First-principles data

Compound  Symmetry  Case  Theory  Remark  Result  experiment
trigonal InAl2Sb3  P3m1  at the lattice parameters of InGa2Sb3  DFT-r2SCAN  -  mean distance to the nearest neighbour 2.696 Å; mean distance from the Al site to its 4 nearest neighbours 2.691 Å  -
cubic Li2O  Fm-3m  biaxially strained by -1% in the (111) plane  GW (G0W0@PBE)  -  calculated band gap 7.36 eV  unstrained Li2O (Fm-3m): band gap = 8.0 eV
monoclinic In3GaAl2N6  Cm  -  HSE06@PBE  -  calculated band gap 1.85 eV  -
monoclinic ordered W0.5Mo0.5O3  P21  biaxially strained by +0.8% in the (001) plane  PBE0@PBE  -  calculated smallest direct gap 3.463 eV  -
cubic SrVO3  Pm-3m  -  PW91  -  density of states within about 0.2 eV of the Fermi level 0.341 states/eV per atom  -
Ag3Ge  Pm-3m  -  revPBE  -  density of states within about 0.2 eV of the Fermi level 0.337 states/eV per atom; mean Fermi velocity 10.05 10⁵ m/s  -
cubic perovskite SrCoO3  Pm-3m  biaxially strained by +2% in the (111) plane  DFT-PBEsol  -  lattice constant a 3.817 Å; density 5.811 g/cm³; mean distance to the nearest neighbour 2.061 Å; shortest distance from Co to its first shell of neighbours 1.909 Å; longest distance from Co to its first shell of neighbours 1.909 Å; strain normal to the (111) plane -1.286 %  SrCoO3 (cubic perovskite, Pm-3m): a = 3.836 Å (polycrystal, high-pressure synthesis); unstrained SrCoO3 (perovskite, Pm-3m): density = 5.605 g/cm³ (from unit-cell volume)
trigonal AuIn  P3m1  -  PET-MAD-S 1.6 (machine-learned potential)  -  volume 23.1 Å³/atom  -
monoclinic Mg3Al2N4  C2/c  uniaxial strain ∥ [100]: +2.4%, transverse dimensions constant  DFT-r2SCAN  -  mean distance to the nearest neighbour 1.978 Å; shortest distance from Mg to its first shell of neighbours 2.142 Å; longest distance from Mg to its first shell of neighbours 2.727 Å  -
monoclinic VTiNbO6  Cm  -  DFT-r2SCAN  -  net moment 0.22 μB/atom  -
orthorhombic ordered InTe0.5S0.5  Ima2  under an applied pressure of 4 GPa  DFT-r2SCAN  -  volume 26.4 Å³/atom  -
monoclinic ordered HfSnS3.5Te0.5  Cm  -  DFT-r2SCAN  -  energy of formation -1.01 eV/atom  -
cubic Lu2ZnS4  Fd-3m  -  RPBE  doubtful: it includes the strain energy of another functional's geometry  energy of formation -1.57 eV/atom  -
orthorhombic ordered SrZr0.25Hf0.75O3  Pmmm  under an applied pressure of 2 GPa  DFT-r2SCAN  -  lattice constant a 4.101 Å; lattice constant b 5.801 Å; lattice constant c 11.60 Å; density 7.033 g/cm³; mean distance to the nearest neighbour 2.214 Å; mean distance from the Hf site to its 6 nearest neighbours 2.047 Å  -
orthorhombic ordered Ta0.5Nb0.5As  Imm2  biaxially strained by -1% in the (001) plane  DFT-r2SCAN  without LO-TO splitting  top optical phonon 271 cm-1  -
rhombohedral Fe3In2  R-3m  -  PET-OMat-S (machine-learned potential)  -  elastic constant C44 30.43 GPa  -
CaSrSn2O6  P4/mmm  at 6 GPa  PW91  -  volume 13.0 Å³/atom  -
trigonal ordered Ga0.125Al0.875N  P3m1  -  mBJ  -  mean electron mass 0.37 m_e  -
In3GaP4  P-4m2  -  DFT-PBE  without LO-TO splitting  top optical phonon 332 cm-1  -
tetragonal CuMnSb  I-4m2  biaxially strained by +2% in the (100) plane  DFT-r2SCAN  -  largest spin moment on one atom 4.229 μB  unstrained CuMnSb (cubic half-Heusler, F-43m): ordered moment = 3.9 μB (for Mn)
rhombohedral PtCu5Al2  R-3m  -  DFT-PBE  -  volume 13.1 Å³/atom  -
trigonal GaAlNSb  P3m1  -  LAK  doubtful  density of states within about 0.2 eV of the Fermi level 0.246 states/eV per atom  -
zinc-blende GaBi  F-43m  -  revPBE  -  calculated band gap 0.00 eV  -
trigonal TaSi5C3Ge3  P3m1  -  GFN1-xTB (tight binding)  -  calculated band gap 0.00 eV  -